* K6 S4 Zn1 (P63mc), -1.5% strain applied along the [11-20] axis: MACE-MPA-0 (machine-learned potential) mean atomic volume 29.3 A^3/atom
* NiSi2 (Fm-3m), +3% biaxial strain in the (111) plane: CHGNet 0.3.0 (machine-learned potential) mean atomic volume 13.2 A^3/atom [experiment: unstrained NiSi2 (Fm-3m): volume 13.17 Å³/atom (diffraction)]
* indium (I4/mmm): DFT (PBE) mean atomic volume 27.5 A^3/atom [experiment: volume 26.14 Å³/atom (diffraction)]
* tantalum arsenide (P63/mmc): DFT (r2SCAN) mean atomic volume 17.4 A^3/atom